Calculated properties

r2SCAN run on ilmenite-type MgGeO3 (space group R-3), (0001) surface, 4.6 Å film finished: theoretical smallest direct gap = 4.116 eV [measured: bulk MgGeO3 (Pbca): optical gap = 5.68 eV (polycrystal, 295 K, diffuse reflectance)]
PET-OMat-S (machine-learned potential) run on Mn2FeCo5 (space group #12) finished: bulk modulus = 162 GPa
PBEsol run on NbWGeSi3 (space group #6), silicon-site antimony (Sb_Si) (next to 4 Ge, 3 Nb, 1 Si and 2 W), 1 of 12 replaced finished: substitution energy = 1.46 eV
PBE0@PBE run on (11-20) Cd2PI surface (space group #156), film 4.3 angstroms in thickness finished: theoretical band gap = 3.75 eV
SevenNet-l3i5 (machine-learned potential) run on Hf4S3TeSe4, sheet finished: energy of mixing from Hf4S3Se5 and Hf4S3Te5 as such sheets = -3.080 meV/atom
PBEsol run on ordered ZnSi0.75Ge0.25N2 (space group #1), neutral vacant nitrogen site (Va_N) (site 2 of 8), 32-atom cell, μ_i = μ_i(pure element) finished: formation energy = 4.13 eV
PET-OMAD-S (machine-learned potential) run on HfWN2 (space group #187) finished: formation energy = -0.93 eV per atom
PBEsol run on ordered In0.5Al0.5P0.5As0.5 (space group #6) finished: theoretical widest gap near the Fermi level = 0.882 eV, theoretical gap between filled and empty levels = 0.882 eV
PBEsol run on ScIr3, (111) film, about 9 Å thick, with Li for the outermost Sc finished: work function = 4.84 eV
LDA run on ordered Sn0.1Si0.4Ge0.5 (space group #44), neutral tin on the germanium site (Sn_Ge) (site 1 of 5), 30-atom cell, μ_i = μ_i(pure element) (remark: doubtful: it includes the strain energy of another functional's geometry) finished: formation energy = 0.26 eV
MACE-MPA-0 (machine-learned potential) run on ordered Si0.75Ge0.25O2 (space group #115) (remark: doubtful: the cell and its end members may not have kept one structure) finished: energy of mixing from SiO2 and GeO2 in the Fd-3m structure = 5.188 meV/atom
PBE+D3(BJ) run on HfTaSe2Te2 (space group #6), two-dimensional (2D) nanosheet, 1 ML (remark: doubtful) finished: density of states within about 0.2 eV of the Fermi level = 0.502 states/eV per atom
r2SCAN run on (11-20) ferroelectric LiTaO3 surface, film 10.4 angstroms in thickness finished: surface energy = 1.41 J/m²
PBE run on CsK2RbI2Br2 (space group I-4m2) finished: formation energy = -1.70 eV per atom
PBE+rVV10L run on ordered NbMoSe3Te0.5S0.5 (space group #156) (remark: doubtful: it includes the strain energy of another functional's geometry) finished: energy of mixing from NbMoSe3Te and NbMoSe3S in the P3m1 structure = 2.791 meV/atom
PBE+D3(BJ) run on (11-20) BAlN2 surface (space group #156), film 5.7 angstroms in thickness finished: ionization potential = 5.06 eV
LDA run on MoSSe (space group #8) finished: theoretical band gap = 0.83 eV [measured: MoSSe (P3m1): optical gap = 1.78 eV (film, 1 layer, 0 K, photoluminescence of the neutral exciton)]
r2SCAN run on SrSi2 (space group #213), silicon-site germanium (Ge_Si), 1 of 16 replaced finished: lattice constant a = 6.556 Å, mean distance from the doped site to its 3 nearest neighbours = 2.460 Å, change in volume per atom = 0.576 %
PBEsol run on ordered NaTa0.5Nb0.5O3 (space group #146), tantalum-site zirconium (Zr_Ta), 1 of 4 replaced finished: lattice constant a = 5.367 Å, lattice constant c = 15.62 Å, mean distance from the doped site to its 6 nearest neighbours = 2.090 Å, change in volume per atom = 1.077 %
PBEsol run on ZrBeSi (space group P63/mmc), Ge substituting for Si, 1 in 8 finished: substitution energy = 0.23 eV
PBE+D3 run on (110) InSb surface, film 7.0 angstroms in thickness finished: ionization potential = 4.43 eV [measured: ionisation energy = 4.77 eV (single crystal, (110) face, photoelectric threshold)]
PET-OMat-S (machine-learned potential) run on β-tin Si (space group I41/amd), (110) surface, 21.9 Å film finished: surface energy = 1.08 J/m² [measured: Si (Fd-3m): surface energy = 1.81 J/m² (single crystal, (110) face, double cantilever beam)]
HSE06@PBE run on (11-20) PbCdSSe surface (space group #160), film 8.3 angstroms in thickness finished: theoretical smallest direct gap = 2.469 eV
PBEsol run on ordered W0.5Mo0.5SSe (space group #156), sulfur-site chlorine (Cl_S) (next to 3 Mo), (0001)-oriented, in-plane biaxial strain of -1.5%, 1 of 8 sites doped (remark: doubtful) finished: net spin moment of the cell = 0.001 μB, largest spin moment on one atom = 0.000 μB
PBEsol run on (110) TiTaRu2 surface (space group #123), film 6.5 angstroms in thickness finished: mean distance to the nearest neighbour = 2.631 Å, distance between the film's outermost nuclei = 4.445 Å, shortest distance between two atoms = 2.583 Å
WC run on CuPt-ordered GaP0.5As0.5, neutral arsenic on the phosphorus site (As_P), 28-atom cell, μ_i = μ_i(pure element) (remark: doubtful: it includes the strain energy of another functional's geometry) finished: formation energy = 0.03 eV
LDA run on Sc5InN6 (space group #65), nitrogen-site germanium (Ge_N) (site 3 of 4), 1 of 12 replaced (remark: doubtful: it includes the strain energy of another functional's geometry) finished: substitution energy = 6.59 eV
LDA run on InGaSe2 (space group R3m) finished: volume = 25.4 Å³ per atom
PBE run on (10-10) NbSiC2 surface (space group #186), film 13.7 angstroms in thickness finished: work function = 3.39 eV
PBE run on MgCu2ZrC2 (space group #123), carbon-site nitrogen (N_C), 12.5% N-doped finished: lattice constant a = 4.610 Å, lattice constant c = 3.774 Å, mean distance from the doped site to its 2 nearest neighbours = 1.901 Å, change in volume per atom = -0.772 %
PBEsol run on FeCoB (space group Fmmm), (110) surface, 7.1 Å film finished: density of states within about 0.2 eV of the Fermi level = 0.767 states/eV per atom, spin polarisation near the Fermi level = -33.69 %, largest spin moment on one atom = 2.648 μB
PBE run on AuIn2 (space group Fm-3m) finished: lattice constant a = 6.685 Å, density = 9.485 g/cm³, mean distance to the nearest neighbour = 2.895 Å, shortest distance between two atoms = 2.895 Å [measured: a = 6.5 Å (C1 (fluorite or antifluorite type)), density = 10.3 g/cm³]